Computed values

- GdScTe$_{2}$ [R$\bar{3}$m], -1.6% axial strain in the [1$\bar{1}$00] direction: DFT (PBEsol) calculated band gap 0.00 eV
- CaMg$_{9}$Co$_{2}$ [P6/mmm], +0.8% axial strain in the [1$\bar{1}$00] direction: DFT (PBEsol) calculated band gap 0.00 eV
- Ga$_{4}$AlP$_{5}$ [I$\bar{4}$]: DFT (PBEsol) calculated band gap 1.56 eV
- β-Ge$_{3}$N$_{4}$ [P6$_{3}$/m], +0.8% axial strain in the [0001] direction: DFT (LDA) calculated band gap 1.80 eV
- HfZr2Se6, sheet: hybrid DFT (HSE06) calculated band gap 1.03 eV
- Ag$_{4}$PbP$_{10}$ [R3m], using the Cu$_{4}$PbP$_{10}$ cell parameters: MS2 calculated band gap 0.00 eV
- Hf$_{2}$CN [C2], (001) biaxial strain, ε = +2.25%: DFT (LDA) calculated band gap 0.00 eV
- ScAl$_{3}$O$_{6}$ [R3], using the ScGa$_{3}$O$_{6}$ cell parameters: DFT (PBEsol) calculated band gap 4.38 eV
- CdZnS$_{2}$ [P3m1]: GW (G0W0@PBEsol) calculated band gap 2.37 eV
- B$_{2}$Te$_{5}$ [I4/m]: DFT (PBEsol) calculated band gap 0.58 eV
- PbFeO$_{3}$ [Pm$\bar{3}$m]: PW91 calculated band gap 0.00 eV
- Ta2NbN3 [Imm2], Imm2 order with 50% unlike pairs: DFT (PBE) calculated band gap 0.00 eV
- MgCdHF$_{3}$ [Cmcm], at 6 gigapascals: PBE0@PBE calculated band gap 7.00 eV
- AlGaN2 [R-3m], on the lattice of ScGaN2: DFT (PBEsol) calculated band gap 1.13 eV
- eta-Hf$_{3}$N$_{2}$ [R$\bar{3}$m], -1% axial strain in the [0001] direction: RPBE calculated band gap 0.00 eV
- Janus SnSSe [P3m1], (0001) biaxial strain, ε = -1.2%: r2SCAN+D3(BJ) calculated band gap 1.04 eV; vs experiment: SnSSe (alloy, P-3m1): band gap = 1.59 eV (nanostructure, diffuse reflectance)
- WCu [P4/nmm], (100) biaxial strain, ε = -1.6%: DFT (PBEsol) calculated band gap 0.00 eV
- PtAl2 [I4/mmm]: DFT (PBEsol) calculated band gap 0.00 eV; vs experiment: PtAl2 (Fm-3m): band gap = 0 eV (a metal, no gap)
- CaCNAs [R3m]: HSEsol calculated band gap 1.83 eV
- InGaNSb [R3m], under biaxial strain of +2% in the (0001) plane, other dimensions fixed: DFT (PBEsol) calculated band gap 0.00 eV
- tetragonal SiS$_{2}$, (001) biaxial strain, ε = +0.8%: revPBE+D3(BJ) (remark: doubtful: it relaxed to a cell whose proportions differ from the given one's by over 8%) calculated band gap 2.69 eV
- Pb$_{2}$ZrTiO$_{6}$ [R3m]: DFT (r2SCAN) calculated band gap 2.97 eV
- TaCr2V2N5 [R3m], at 4 GPa: DFT (PBE) (remark: doubtful) calculated band gap 0.00 eV
- Ti [P6/mmm], (11$\bar{2}$0) biaxial strain, ε = +0.8%: DFT (PBEsol) calculated band gap 0.00 eV; vs experiment: unstrained Ti (P63/mmc): band gap = 0 eV (a metal, no gap)
- Ga$_{4}$AlAs$_{5}$ [Cm], uniaxial [010] strain of +2%, laterally clamped: PBE0@PBE calculated band gap 1.43 eV; vs experiment: Al0.2Ga0.8As (alloy, F-43m): band gap = 1.7 eV (film, host layers of quantum well solar cell)
- In$_{2}$PAs [P3m1]: PBE0@PBE calculated band gap 1.38 eV
- Ru$_{2}$PAs [Pmc2$_{1}$], +6.75% shear, axes [010] and [001]: DFT (PBE) calculated band gap 0.00 eV
- Pb$_{2}$ZrGeO$_{6}$ [Amm2], Amm2 atomic arrangement with 50% mixed pairs: DFT (PBEsol) calculated band gap 2.10 eV
- TeMoO$_{6}$ [Pm]: LDA+U (remark: doubtful: so small a gap may close between the k-points) calculated band gap 0.10 eV
- HfPbSi2O8 [I-4m2]: HSE06@PBE calculated band gap 3.03 eV
- In$_{3}$Al$_{2}$P$_{5}$ [I$\bar{4}$m2]: HSE03 calculated band gap 1.88 eV; vs experiment: In3Al2P5 (alloy, P63mc): band gap = 2.23 eV (nanostructure, 300 K, photoluminescence)
- NaLaHfSnO6 [I-4]: DFT (LDA) calculated band gap 3.98 eV